[rev-vdW-DF2] Mo2SSe2Te (space group P3m1, #156): mean atomic volume = 21.6 Å^3/atom
[PBE+SOC] NaBrF2 (space group R-3m, #166) (remark: without LO-TO splitting): highest phonon wavenumber at q = 0 (without LO–TO splitting) = 462 cm^-1
[DFT (PBE)] BaNCSCl (space group P2_1/m, #11): static ε_r = 8.1
[DFT-LDA] ordered Sn0.5Ge0.5 (space group P6_3mc, #186): density of states within about 0.2 eV of the Fermi energy = 0.041 states/eV per atom
[DFT-LDA] CdNi2O4 (space group Fd-3m, #227), (110) plane strained biaxially by +1.5%: total magnetic moment per atom = 0.26 μB per atom
[CHGNet 0.3.0 (machine-learned potential)] InAlGa3Sb5 (space group Pm, #6), uniaxially strained by +1% along [001]: mean atomic volume = 31.2 Å^3/atom
[DFT-LDA] AuCuSn2 (space group Pnnm), +3% biaxial strain in the (100) plane: density of states within about 0.2 eV of the Fermi energy = 0.361 states/eV per atom
[DFT-LDA] InSe, sheet: IP = 6.20 eV
[PET-OMat-S (machine-learned potential)] ordered W0.25Mo0.75 (space group C2/m, #12), ordered variant in R-3m: total energy with respect to the P2/m-ordered phase = 0.473 meV/atom
[DFT-LDA] TaNbCo4 (space group F-43m), spins alternating (001) planes: total magnetic moment per atom = 0.00 μB per atom
[DFT (PBEsol)] monoclinic NaOH: mean atomic volume = 10.4 Å^3/atom [observed: volume 10.98 Å³/atom (diffraction)]
[DFT (PBE)] rhombohedral FeF3 (space group R-3c), +1.5% biaxial strain in the (0001) plane: total magnetic moment per atom = 0.00 μB per atom
[DFT (PBE)] SrTiO3 (space group R3m, #160): computed minimum vertical band gap = 2.363 eV [observed: SrTiO3 (perovskite, Pm-3m): smallest direct gap 3.75 eV (ellipsometry)]
[CHGNet 0.3.0 (machine-learned potential)] Pb3Mg3Sb2WO14 (space group P321, #150): lowest zone-center optical phonon frequency (negative if imaginary) = 39.22 cm^-1
[r2SCAN meta-GGA] hcp Ir (space group P6_3/mmc, #194), under 10 GPa: a = 2.712 angstrom, lattice parameter c = 4.395 angstrom, D_calc = 22.79 g cm⁻³, mean nearest-neighbor separation = 2.699 angstrom, shortest Ir–neighbor distance in the first coordination shell = 2.699 angstrom, longest Ir bond length in the first coordination shell = 2.712 angstrom [observed: Ir (fcc, Fm-3m) at ambient pressure: density 22.4 g/cm³ (293 K)]
[r2SCAN meta-GGA] SnCdSi2O6 (space group C2/c, #15), with the lattice vectors of SnZnSi2O6: mean nearest-neighbor separation = 1.743 angstrom, Cd-site bond length averaged over the 4 nearest neighbours = 2.257 angstrom
[r2SCAN meta-GGA] hexagonal TaSi2, uniaxially strained by -3% along [1-100]: computed energy band gap = 0.00 eV [observed: unstrained TaSi2 (P6422): band gap 0 eV (a metal, no gap)]
[PBEsol+U] ScYTa2O8 (space group C2, #5): computed minimum vertical band gap = 3.873 eV
[r2SCAN+D3(BJ)-ATM] HfSn3O8 (space group C222): average high-frequency dielectric constant = 3.758, n_∞ (orientational average) = 1.939
[PET-OMat-S (machine-learned potential)] Mg3SSeTe (space group P3m1, #156): formation energy per atom = -1.14 eV per atom
[DFT (PBEsol)] LiCaHgAl (space group F-43m): formation energy per atom = -0.32 eV per atom
[PET-OMat-S (machine-learned potential)] NaInSTe (space group I2_12_12_1, #24) (remark: doubtful: it relaxed to a cell whose proportions differ from the given one's by over 8%): lowest zone-center optical phonon frequency (negative if imaginary) = 54.72 cm^-1
[revPBE] zinc-blende GaN (space group F-43m, #216): mean atomic volume = 12.3 Å^3/atom [observed: GaN (P63mc): volume 11.52 Å³/atom (diffraction)]
[DFT (PBEsol)] Ni3Al4 (space group C2/m, #12): average distance from the Al site to its first coordination shell = 2.465 angstrom
[r2SCAN meta-GGA] Mn2NCl (space group R-3m, #166) (remark: not the ground state; doubtful): formation energy per atom = -0.64 eV per atom
[r2SCAN meta-GGA] Ruddlesden–Popper Ca3Mn2O7 (space group Cmc2_1, #36), uniaxial [001] strain of +3%, laterally clamped: electron band mass = 0.64 m_e
[SevenNet-l3i5 (machine-learned potential)] cubic K3Bi (space group Fm-3m): isotropic shear modulus μ (Hill approximation) = 4.55 GPa, aggregate Young's modulus Y (VRH) = 12.15 GPa, elastic constant C11 = 13.35 GPa, elastic constant C12 = 11.69 GPa, elastic constant C44 = 11.50 GPa, Hill-averaged Poisson ratio = 0.335
[DFT (PBEsol)] ScCu2InO4 (space group C2/m, #12), uniaxially strained by +1% along [001] (remark: doubtful): hole conductivity effective mass (directional harmonic mean) = 3.828 m_e
[PBE+D3(BJ)] SiSSe (space group P3m1, #156): formation energy per atom = -0.51 eV per atom
[MACE-MPA-0 (machine-learned potential)] Ba2CuO2Br (space group R-3m): mean atomic volume = 27.2 Å^3/atom [observed: volume 25.94 Å³/atom (diffraction)]
[PET-OMat-S (machine-learned potential)] white tin (Sn), (110) plane strained biaxially by -0.5%: mean atomic volume = 28.3 Å^3/atom [observed: unstrained Sn (I41/amd): volume 27.05 Å³/atom (diffraction)]
[DFT-LDA] SnPb2Se2Te (space group P3m1, #156): formation energy per atom = -0.42 eV per atom